Calculated properties

When SrY₂S₄ (space group Pnma) is calculated with r2SCAN, on the structure from r2SCANh, the r2SCAN electronic dielectric constant ε∞ is 5.46.

We ran r²SCAN on BaRhO3 (space group Imma) (no spin) and found that its atomic volume is 12.9 Å³/atom. In experiments on BaRhO3 (P63/mmc), the volume is 13.78 Å³/atom (diffraction).

We ran GGA-PBE on RuGa₂ (space group P6₂22) and found that its atomic volume is 14.4 Å³/atom.

We ran r²SCAN on colquiriite-type LiCaVF6 (space group P-31c) and found that its atomic volume is 12.4 Å³/atom.